DFT results

We ran HSE06 on Cd2SnSSe2 (P3m1) and found that its atomic volume is 30 Å^3/atom.
When NaGaO2 (No. 166) (+1% biaxial strain parallel to (0001)) is calculated with LDA, the atomic volume is 10 Å^3/atom. In experiments on unstrained NaGaO2 (Pna21), the volume is 13.12 Å³/atom (diffraction).
We ran Tersoff (force field) on SiGe (No. 156) (at 3 GPa) and found that its atomic volume is 21 Å^3/atom.
When Rh3Zn2Sb (No. 164) (+3% strain applied along the [11-20] axis) is calculated with PET-OMat-S (machine-learned potential), the atomic volume is 15 Å^3/atom.
When CuSnBi (No. 216) (at 4.5 GPa) is calculated with r2SCAN, the atomic volume is 23 Å^3/atom.
When K2NaIrH6 (No. 225) (-1.6% biaxial strain parallel to (110)) is calculated with PBEsol, the atomic volume is 12 Å^3/atom.
We ran HSE06 on Au2Zn (No. 12) and found that its atomic volume is 16 Å^3/atom.
When Mg3PtAu2 (No. 123) is calculated with PBEsol, the atomic volume is 17 Å^3/atom.
When beta-InSe (-0.5% strain applied along the [11-20] axis) is calculated with LDA, the atomic volume is 28 Å^3/atom.
When Ta4Rh3 (No. 191) is calculated with PBEsol, the atomic volume is 16 Å^3/atom.
We ran TM on Ba3Hf2PbO9 (No. 164) and found that its atomic volume is 15 Å^3/atom.
When Ba3Y (P-6m2) is calculated with r2SCAN, the atomic volume is 52 Å^3/atom.
We ran PBEsol on LiVF6 (No. 12) (remark: doubtful: two programs disagree under PBEsol) and found that its atomic volume is 13 Å^3/atom.
We ran HSE06 on CaLa2AuAl3Ge2 (No. 38) and found that its atomic volume is 23 Å^3/atom.
When ZnScInSSe3 (No. 1) is calculated with LDA, the atomic volume is 25 Å^3/atom.
When Ga4Al3N7 (No. 160) is calculated with PBEsol, the atomic volume is 9 Å^3/atom.
We ran r2SCAN on MgPbHg2S4 (Cm) and found that its atomic volume is 27 Å^3/atom.
When Cd3Zn3S5Te (P3m1) is calculated with revPBE0, the atomic volume is 24 Å^3/atom.
When CsNbCl6 (No. 148) (at 8 GPa) is calculated with r2SCAN-L, the atomic volume is 22 Å^3/atom.
We ran BEEF-vdW on Ta3NbTe8 (No. 166) and found that its atomic volume is 29 Å^3/atom.
When ScAgCuIn (F-43m) is calculated with PBEsol, the atomic volume is 17 Å^3/atom.
When RbInO2 (No. 166) (-1.5% strain applied along the [0001] axis) is calculated with BEEF-vdW, the atomic volume is 16 Å^3/atom.
We ran optB88-vdW on WZrGe2 (No. 187) and found that its atomic volume is 18 Å^3/atom.
We ran PBEsol on MoWGe4 (No. 65) (at 6 GPa) and found that its atomic volume is 14 Å^3/atom.